First-principles data

At the DFT (LDA) level, VTa2N3 [Cm] (remark: doubtful: it includes the strain energy of another functional's geometry) shows an E_f of -1.54 eV/atom.
According to DFT-HSE06, Cu3InPd2 [P4/mmm] has a cell volume per atom of 14.6 Å³ per atom.
According to CHGNet 0.3.0 (machine-learned potential), orthorhombic CrB (strained +0.75% in shear between [001] and [010]) has a strain energy Es of 0.104 meV atom⁻¹ and a shearing stress (τ) of 0.537 GPa.
At the HSE12s+SOC level, Cu2Ni3Y [P6/mmm] (+1.5% (0001) biaxial strain) shows an electronic DOS in a window of about ±0.2 eV centered on the Fermi energy of 0.415 states/eV per atom, a strain energy Es of 4.295 meV atom⁻¹ and a mean biaxial stress (tension positive) of 3.266 GPa.
According to DFT-r2SCAN, TiVSiC3 [P3m1] has an electronic DOS in a window of about ±0.2 eV centered on the Fermi energy of 0.398 states/eV per atom.
At the r²SCAN+D3(BJ)-ATM level, CsSrCO3F [P-6m2] (+1.5% biaxial strain in the (11-20) plane) shows a lowest q = 0 optical phonon frequency ν_opt (minus sign if imaginary) of 87.00 1/cm, a one-third of the trace of the high-frequency dielectric tensor of 2.432 and a mean long-wavelength refractive index of 1.559.
At the MACE-MPA-0 (machine-learned potential) level, cubic MgO2 (-1.5% (001) biaxial strain) shows a strain energy Es of 2.922 meV atom⁻¹ and a mean biaxial stress (tension positive) of -3.210 GPa.
At the DFT-r2SCAN level, Zn2Au2Pd [R-3m] ((0001) plane strained biaxially by -1.5%, remaining dimensions unchanged) shows an electronic DOS in a window of about ±0.2 eV centered on the Fermi energy of 0.201 states/eV per atom, a strain energy Es of 8.325 meV atom⁻¹ and a mean biaxial stress (tension positive) of -6.000 GPa.
At the DD-RSH-CAM level, KBrF6 [R-3m] shows a calculated direct gap Eg,dir of 7.959 eV.
At the HISS level, SnAl2GeSe3S [Cm] shows an electronic DOS in a window of about ±0.4 eV centered on the Fermi energy of 0.211 states/eV per atom.
At the r²SCAN+rVV10 level, NbHf2TiC2 [Pm] shows an electronic DOS in a window of about ±0.2 eV centered on the Fermi energy of 0.586 states/eV per atom.
According to DFT-r2SCAN, ordered Mg0.5Cd0.5S [P1] has a cell parameter a of 3.906 Å, a lattice constant b of 6.328 Å, a lattice parameter c of 7.777 Å, a calculated density of 3.571 g/cm³, an average distance from each atom to its closest neighbor of 2.468 Å and an average bond length from S to its 4 closest atoms of 2.511 Å.
According to MACE-MPA-0 (machine-learned potential), CdS [P4_2/mnm] has a cell volume per atom of 27.7 Å³ per atom. Measurements on CdS (F-43m) find a volume of 24.81 Å³/atom (diffraction).
According to PBEsol+U, FeBaAsO6 [P312] (fixed BaRuAsO6 cell) has a magnetic moment of 0.32 μB per atom.
According to PET-OMat-S (machine-learned potential), monoclinic Cu2GeS3 (+1.5% (010) biaxial strain) has a strain energy Es of 3.481 meV atom⁻¹ and a mean biaxial stress (tension positive) of 1.959 GPa.
According to DFT-HSE06, ordered CuS0.8Te0.2 [R3m] has an E_f of -0.07 eV/atom.
At the MACE-MPA-0+D3(BJ) (machine-learned potential) level, ZrS2 [R-3m] (+2% (0001) biaxial strain) shows a strain energy Es of 8.871 meV atom⁻¹ and a mean biaxial stress (tension positive) of 3.006 GPa.
At the DFT-r2SCAN level, Zr2O [P-3m1] shows an electronic DOS in a window of about ±0.2 eV centered on the Fermi energy of 0.281 states/eV per atom and a mean Fermi velocity ⟨vF⟩ of 5.897 10⁵ m/s.
According to DFT-HSE06, Ga2Hg2O5 [R3m] has an E_f of -0.98 eV/atom.
At the r²SCAN+SOC level, NbMnFe [Imma] shows an electronic DOS in a window of about ±0.2 eV centered on the Fermi energy of 1.211 states/eV per atom.
According to DFT-r2SCAN, WTa3Nb8 [C2/m] has a bulk modulus B of 190 GPa.
At the DFT-r2SCAN level, Nb2TiC2 [Immm] shows a cell volume per atom of 12.9 Å³ per atom.
At the vdW-DF-C09 level, WNbVC3 [I4mm] (+1.5% uniaxial deformation along [100]) shows an electronic DOS in a window of about ±0.2 eV centered on the Fermi energy of 0.474 states/eV per atom.
According to r²SCAN0, Al3NPAs [Imm2] (ε = +1% along [010], all other strain components zero) has a calculated band gap of 2.12 eV.